monoclinic Li2NiCoO4 [P2/m] was studied in r2SCAN+U, harmonic, where its r2SCAN+U frequency of the lowest zone-center optical mode (imaginary reported as negative) equals 210 cm⁻¹, its highest Γ-point phonon frequency without LO-TO splitting (r2SCAN+U) equals 607 cm⁻¹, its min ωph(q) over cell-doubling q (r2SCAN+U, < 0 if imaginary) equals -112 cm⁻¹, its largest imaginary phonon frequency (r2SCAN+U, reported as negative, 0 if none) equals -112 cm⁻¹ and its maximum phonon frequency (r2SCAN+U) equals 659 cm⁻¹. monoclinic Tl2HfSe3 [P2_1/m] was studied in DFT-HSE06, where its calculated smallest direct gap equals 1.10 eV. rhombohedral Li4Y3S5 [R-3m] was studied in r2SCAN+rVV10, where its photon-energy span of the optically clear window above the lowest-lying plasmon mode equals 1.32 eV, its spectral bandwidth of optical hyperbolicity equals 1.41 eV, its chroma equals 32, its L* value equals 70, its a* equals -23 and its yellowness (b*) equals 22. SbOF3 [Cmc21] was studied in r2SCAN+rVV10, where its formation energy equals -2.2 eV per atom. tetragonal BaAl2Ge2 [I4/mmm] was studied in DFT-r2SCAN, where its crystal density equals 4.70 g cm⁻³, its energy relative to competing phases equals 11 meV per atom, its energy of cohesion equals 3.88 eV per atom and its density of states at the Fermi level equals 0.19 per eV per atom. Within r2SCANh, hexagonal Li4SrBi2 [P6_3/mmc] is found to have a calculated smallest direct gap of 1.47 eV and a crystal density of 5.15 g cm⁻³. Within r2SCAN+rVV10, hexagonal Ba2CaBr3Cl3 [P-62m] (remark: without LO-TO splitting) is found to have a highest Γ-point phonon frequency of 185 cm⁻¹. Within DFT-r2SCAN, orthorhombic KBi [Pmma] (wavelength: 1550, thickness: 10) is found to have a 1550 nm reflectivity contrast between light polarizations of 51 points. Within HSE06, on the structure from r2SCAN, of the electrons alone, at long wavelengths, marcasite-type RuP2 [Pnnm] is found to have a refractive index n (HSE06) of 3.884 and a HSE06 birefringence of 0.293. Within DFT-PBEsol, A15 Nb3Te is found to have a superconducting coherence length in the clean limit of 159 nm, an electron–phonon coupling constant times mean square phonon energy of 252 meV², a spread of SC gap Δ(k) over the FS of 32 %, a London magnetic penetration depth of the defect-free crystal of 54 nm and an ω_log of 19.4 meV. Within DFT-r2SCAN, orthorhombic PdSiSe [Pca2_1] is found to have an atomic volume of 18 A^3/atom. monoclinic CsSbO2 [C2/c] was studied in DFT-HSE06, where its calculated smallest direct gap equals 3.44 eV. hexagonal RbSr(CO3)F [P-6m2] was studied in DFT-r2SCAN, where its static k value equals 7. tetragonal Ra4PtSe3 [P4/mmm] was studied in r2SCAN+rVV10, where its crystal density equals 7.28 g cm⁻³, its energy relative to competing phases equals 49 meV per atom and its energy of cohesion equals 4.44 eV per atom. chalcopyrite MgGeAs2 was studied in DFT-PBE, where its formation energy equals -0.3 eV per atom. monoclinic Pb2O(SeO3) [C2/m] was studied in r2SCAN+rVV10, where its crystal density equals 7.52 g cm⁻³, its energy relative to competing phases equals 39 meV per atom and its energy of cohesion equals 4.07 eV per atom. Experiment gives Pb2O(SeO3) (monoclinic) a density of 6.99 g/cm³ (directly measured density). Within DFT-r2SCAN, hexagonal Zr3IrPt2Ga3 [P-62m] is found to have a formation energy of -1.0 eV per atom. Within r2SCAN+rVV10, monoclinic La2O(IO3)(IO4) [Pc] is found to have a static k value of 29. tetragonal LuSF [P4/nmm] (temperature: 300) was studied in DFT-r2SCAN, where its maximum directional lattice thermal conductivity at 300 K from the Boltzmann transport equation with r2SCAN equals 5.08 W/(m·K), its worst-direction phonon thermal conductivity kph at 300 K (Boltzmann transport, r2SCAN) equals 3.71 W/(m·K), its κL,max/κL,min at 300 K (r2SCAN, BTE) equals 1.37, its isotopically pure average lattice thermal conductivity at 300 K (r2SCAN, BTE) equals 4.63 W/(m·K), its r2SCAN average phonon linewidth-to-frequency ratio at 300 K equals 2.8 % and its wave-like tunneling fraction of the lattice thermal conductivity at 300 K from the Boltzmann transport equation with r2SCAN equals 5 %. LaIr2Ge2 [I4/mmm] was studied in DFT-PBEsol, where its phonon contribution to the resistivity at T = 300 K along the best-conducting axis equals 10.90 μΩ cm, its ratio of the resistivity along the least conductive direction to that along the most conductive equals 3.35 and its 300 K nanowire resistivity for a square cross section 8 nm on a side equals 18.1 μΩ cm. tetragonal Pb2Th5O12 [I4/mmm] was studied in DFT-r2SCAN, where its electronic part of the relative permittivity (εel) equals 4.91. Within HSE06+D3, NaCl-type SrS is found to have a calculated electronic band gap of 3.4 eV. Experimentally, it has a band gap of 4.1 eV. Within DFT-r2SCAN, orthorhombic CaPtCd2 [Pnma] is found to have a net magnetic moment μ of 0.0 μ_B/atom. rhombohedral Pb2TaS2 [R-3m] was studied in vdW-DF-cx, where its formation energy equals -0.7 eV per atom.